First-principles data

At the r2SCAN level, NiWSe4 in P2/c shows a ΔE_f of -0.22 eV per atom.

At the PET-MAD-S 1.6 (machine-learned potential) level, TiPtAuLi in I-4m2 shows a ΔE_f of -0.64 eV per atom.

At the PET-OMAD-S (machine-learned potential) level, Nb2MoSi6 in C222, no. 21 shows a ΔE_f of -0.62 eV per atom.

According to HSE06, ordered In0.75Al0.25P0.75Sb0.25 in Cm, no. 8 (remark: doubtful: it includes the strain energy of another functional's geometry) has a ΔE_f of -0.32 eV per atom.

At the LAK level, ordered Mg0.25Hg0.75S0.25Te0.75 in Amm2, no. 38 (remark: doubtful: it includes the strain energy of another functional's geometry) shows a ΔE_f of -0.24 eV per atom.

At the vdW-DF3-opt2 level, Pt2Rh3Al5 in P4/mmm (remark: doubtful: it includes the strain energy of another functional's geometry) shows a ΔE_f of -1.00 eV per atom.

At the PBEsol level, Ba2SrS3 in Immm shows a ΔE_f of -2.16 eV per atom.

At the r²SCAN+D3(BJ)-ATM level, Ti2Ru5Ir in Amm2, no. 38 shows a ΔE_f of -0.32 eV per atom.

According to r²SCAN+D3(BJ)-ATM+SOC, InB3P2As2 in P3m1, no. 156 has a ΔE_f of -0.15 eV per atom.

At the PBEsol level, ordered Na0.5Li0.5ScTe2 in I-4, no. 82 shows a ΔE_f of -0.94 eV per atom.

According to TPSS, Cd3PbSe4 in R3m, no. 160 (remark: doubtful: it includes the strain energy of another functional's geometry) has a ΔE_f of -0.52 eV per atom.

At the r2SCAN level, Ni2TaPO7 in Cm, no. 8 (remark: not the ground state) shows a ΔE_f of -2.13 eV per atom.

At the PBEsol level, NaGeSb in P3m1, no. 156 shows a ΔE_f of -0.16 eV per atom.

At the MACE-MPA-0 (machine-learned potential) level, Ni2CuAl in Fm-3m shows a ΔE_f of -0.37 eV per atom. Measurements on Ni2CuAl (alloy, Pm-3m) find a formation enthalpy of -155.6 kJ/mol (high-temperature direct reaction calorimetry).

According to BLYP, Sr2FeO2F2 in I4/mmm, no. 139 (remark: doubtful: it includes the strain energy of another functional's geometry) has a ΔE_f of -2.91 eV per atom.

At the PBEsol level, In2Ga2AlAs5 in Imm2 shows a ΔE_f of -0.28 eV per atom.

At the LDA level, BeCdSi2P4 in I-4, no. 82 (remark: doubtful: it includes the strain energy of another functional's geometry) shows a ΔE_f of -0.26 eV per atom.

According to MACE-MPA-0+D3(BJ) (machine-learned potential), AgAlSnTe3S in P1, no. 1 has a ΔE_f of -0.30 eV per atom.

At the MACE-MPA-0 (machine-learned potential) level, HfCo2Cu in P4/mmm shows a ΔE_f of -0.22 eV per atom.

According to RPA@r²SCAN, C49 TiSi2 in Cmcm has a ΔE_f of -0.47 eV per atom. Experiment gives TiSi2 (Fddd) a formation enthalpy of -171 kJ/mol, or -0.591 eV/atom (solute-solvent drop calorimetry).

At the PET-MAD-S 1.6+D3(BJ) (machine-learned potential) level, FrKI2 in R-3m, no. 166 shows a ΔE_f of -1.88 eV per atom.

According to PBEsol, ordered PbS0.75Te0.25 in R3m, no. 160 has a ΔE_f of -0.32 eV per atom.

At the MS0 level, ordered W0.25Mo0.75N in P3m1, no. 156 shows a ΔE_f of -0.02 eV per atom.

At the r2SCAN level, LiBaSb in P4/nmm, no. 129 shows a ΔE_f of -1.15 eV per atom.

According to HSE06, SnReS4 in Cm (remark: doubtful: it includes the strain energy of another functional's geometry) has a ΔE_f of -0.20 eV per atom.

At the LDA level, Al4N3P in Pm, no. 6 shows a ΔE_f of -1.26 eV per atom.

According to MACE-MPA-0 (machine-learned potential), InGa2BAs4 in Pmm2, no. 25 has a ΔE_f of -0.08 eV per atom.

At the PBEsol level, SrNiAgZn in R3m, no. 160 shows a ΔE_f of -0.14 eV per atom.

At the rSCAN level, InBrI2 in Cm, no. 8 (remark: doubtful: it includes the strain energy of another functional's geometry) shows a ΔE_f of -0.87 eV per atom.

According to r²SCAN+SOC, Hf4ZrCu in P4/mmm, no. 123 has a ΔE_f of -0.04 eV per atom.

At the PBEsol level, ZnCd2O3 in Cc, no. 9 shows a ΔE_f of -1.15 eV per atom.

At the BEEF-vdW level, SnPt2S2Se4 in Cm, no. 8 (remark: doubtful: it relaxed to a cell whose proportions differ from the given one's by over 8%) shows a ΔE_f of -0.38 eV per atom.